formula	symmetry	system	method	remark	theoretical smallest direct gap [eV]	expt.
GaSc2BN4	P3m1	-	GW (G₀W₀@PBE)	-	3.413	-
Cd2SnGeO6	R3	-	HSE06@PBE	-	2.078	-
CdZnTe2	P3m1	-	HSE06@PBE	-	1.354	-
GeSi2	I-4m2	-	DFT-PBEsol	-	0.488	-
CaCl2	R-3m	-	PBE+D3(BJ)	-	5.564	CaCl2 (Pnnm): band gap = 10.5 eV (single crystal, XPS and quantum yield)
Cs4ZrSnI12	R-3m	under biaxial strain of +2.25% in the (11-20) plane	HSE06@PBE	-	1.349	-
Ta2O5	Cm	-	DFT-r2SCAN	-	3.616	Ta2O5 (Amm2): band gap = 4.0 eV (powder, diffuse reflectance)
WZ InP	-	-	DFT-HSE06	-	1.318	InP (P63mc): band gap = 1.42 eV (nanostructure, 300 K, photoluminescence)
ScBN2	P3m1	-	GW (G₀W₀@PBE)	-	2.978	-
InGaTe2	P6_3mc	-	PBE+D3(BJ)	doubtful: the gap is so narrow that the bands may be crossed or inverted	0.215	-
BAs	P-6m2	-	DFT-HSE06	-	1.082	BAs (F-43m): smallest direct gap = 4.12 eV (298 K, ellipsometry)
InGa2AlSe6	Cm	-	rSCAN	-	0.753	-
BaAg2SnS4	I222	under biaxial strain of +0.5% in the (001) plane	GLLB-SC	-	2.043	-
Al4P3Sb	Cm	-	DFT-PBEsol	-	0.664	-
ScHF2	P4/mmm	-	PBE0	-	5.527	-
OsGe	P213	-	HSE06@PBE	-	0.839	-
GeSi3O8	C2/m	-0.5% biaxial strain in the (100) plane	HSE06@PBE	-	6.021	-
SnZnO2	Cm	-	PBE0@PBE	-	3.524	-
Cd2ZnTe3	Cmc2_1	-	DFT (LDA)	-	0.634	-
KLaHfO4	P4/nmm	-	DFT-HSE06	-	5.154	-
SrS	Fm-3m	with the lattice vectors of CaS	HSE06@PBE	-	3.501	unstrained SrS (NaCl structure, Fm-3m): smallest direct gap = 4.83 eV (2 K, at X)
Ga3AlP4	Amm2	+1.5% biaxial strain in the (001) plane, other dimensions held	GW (G₀W₀@PBE)	-	2.114	-
NbOBrI	-	sheet	DFT-HSE06	-	1.992	-
Sc2YGa3N6	Cm	-	PBE0+D3(BJ)	-	2.677	-